Within r²SCAN, the (110) facet of tetragonal ordered Hf2.5Zr0.5Co2 (P4/mmm) (8.9-Å-thick slab) is found to have a net magnetization of 0.22 Bohr magnetons per atom.

Within r²SCAN, the (100) facet of tetragonal CoO6Sr2Tc (I4/m) (5.5-Å-thick slab) (remark: not the ground state) is found to have a net magnetization of 0.20 Bohr magnetons per atom.

Within HSE06, the (100) facet of orthorhombic FeZr3 (Cmcm) (4.9-Å-thick slab) is found to have a net magnetization of 0.19 Bohr magnetons per atom.

Within PBEsol+SOC, the (100) facet of tetragonal InIr2U2 (P4/mbm) (3.8-Å-thick slab) is found to have a net magnetization of 0.63 Bohr magnetons per atom.

Within v2-sregTM, a (110) film of Fe5CoNi4 (about 8 Å thick ({310} on the underlying tetragonal axes)) is found to have a net magnetization of 1.83 Bohr magnetons per atom.

The (10-10) facet of trigonal BaCoO2 (P3_121) (16.4-Å-thick slab) was studied in PBEsol, where its net magnetization equals 0.75 Bohr magnetons per atom.

Within r²SCAN, the (10-10) facet of trigonal Ba3MnO6Sb2 (P-3m1) (5.0-Å-thick slab) is found to have a net magnetization of 0.25 Bohr magnetons per atom.

Within HSE06, the (101) facet of tetragonal Cr2Rh3Zn (P4/mmm) (5.7-Å-thick slab) is found to have a net magnetization of 1.17 Bohr magnetons per atom.

The (11-20) surface of MoRu2Co (P-6m2) (4.0 Å film) was studied in HSE06, where its net magnetization equals 0.65 Bohr magnetons per atom.

The (110) facet of tetragonal Al3Mn4Ta (P4/mmm) (6.3-Å-thick slab) was studied in r²SCAN, where its net magnetization equals 1.48 Bohr magnetons per atom.

Within LDA+U, a 2D sheet of triclinic Br2CoO3Sb2 (P-1) (2 monolayers) (remark: not the ground state) is found to have a net magnetization of 0.38 Bohr magnetons per atom.

Within PBEsol, a thin (001)-oriented layer of Co5Ni2 (~11 Å thick ({210} of the parent cubic lattice), outermost Co replaced by Fe) is found to have a net magnetization of 1.54 Bohr magnetons per atom.

Within PBEsol, tetragonal CCr2Ge2La (P4/mmm) (remark: doubtful) is found to have a net magnetization of 0.17 Bohr magnetons per atom.

The (10-11) facet of rhombohedral Cu2Ni3 (R-3m) (8.5-Å-thick slab) was studied in optB88-vdW, where its net magnetization equals 0.34 Bohr magnetons per atom.

The (110) facet of cubic MnRuSnTi (F-43m) (6.5-Å-thick slab) was studied in r²SCAN (remark: doubtful), where its net magnetization equals 0.79 Bohr magnetons per atom.

Within PBEsol, monoclinic AgAuCu2F12 (C2) is found to have a net magnetization of 0.00 Bohr magnetons per atom.

Within r²SCAN, inverse Heusler CoFe2Si is found to have a net magnetization of 1.31 Bohr magnetons per atom. Experimentally, it has a saturation moment per atom of 1.3 μB (polycrystal, 1.8 K, SQUID magnetometry).

The (11-20) facet of hexagonal AuMn4N2Ni (P-6m2) (5.6-Å-thick slab) was studied in PBEsol, where its net magnetization equals 1.32 Bohr magnetons per atom.

Within r²SCAN, a thin (100)-oriented layer of Rh3Ru (~8 Å thick, outermost Ru replaced by Co) is found to have a net magnetization of 0.47 Bohr magnetons per atom.

The (001) facet of monoclinic NiO4V (C2/m) (18.0-Å-thick slab) was studied in r²SCAN, where its net magnetization equals 0.17 Bohr magnetons per atom.

Within r²SCAN, the (100) facet of orthorhombic CaMn2NP (Cmcm) (5.3-Å-thick slab) is found to have a net magnetization of 1.33 Bohr magnetons per atom.

Within HISS, the (110) surface of MnFe2PtNi2 (P4mm) (3.7 Å film) (remark: not the ground state; doubtful: the cells may be in different spin or electronic states, so their differences needn't come from the stated change) is found to have a net magnetization of 2.23 Bohr magnetons per atom.

monoclinic Pd5V2 (C2/c) was studied in r²SCAN, where its net magnetization equals 0.45 Bohr magnetons per atom.

Within PBEsol, the (101) facet of tetragonal ordered CoIn0.2Al0.8 (P4/mmm) (11.1-Å-thick slab) is found to have a net magnetization of 0.19 Bohr magnetons per atom.

The (110) surface of Ir2Co3 (I4/mmm) (7.5 Å film) was studied in HSE06, where its net magnetization equals 1.47 Bohr magnetons per atom.

hexagonal Co12CuPd3 (P-6m2) was studied in r²SCAN, where its net magnetization equals 1.41 Bohr magnetons per atom.

The (110) facet of tetragonal SnVW (I4/mmm) (6.7-Å-thick slab) was studied in HISS (remark: doubtful), where its net magnetization equals 0.62 Bohr magnetons per atom.

monoclinic AgCrSrTe3 (P2_1/m) was studied in r²SCAN+rVV10, where its net magnetization equals 0.50 Bohr magnetons per atom.

Within HSE06, the (001) facet of orthorhombic PtU (Cmcm) (6.0-Å-thick slab) is found to have a net magnetization of 1.03 Bohr magnetons per atom.

Within r²SCAN, cubic Al4CoPt3 (Im-3m) is found to have a net magnetization of 0.20 Bohr magnetons per atom.

The (100) facet of tetragonal BaFeP2Rh (I-4m2) (7.7-Å-thick slab) was studied in HSE06, where its net magnetization equals 0.45 Bohr magnetons per atom.

tetragonal Cu2Mn2N (P4/mmm) was studied in HSE06, where its net magnetization equals 1.59 Bohr magnetons per atom.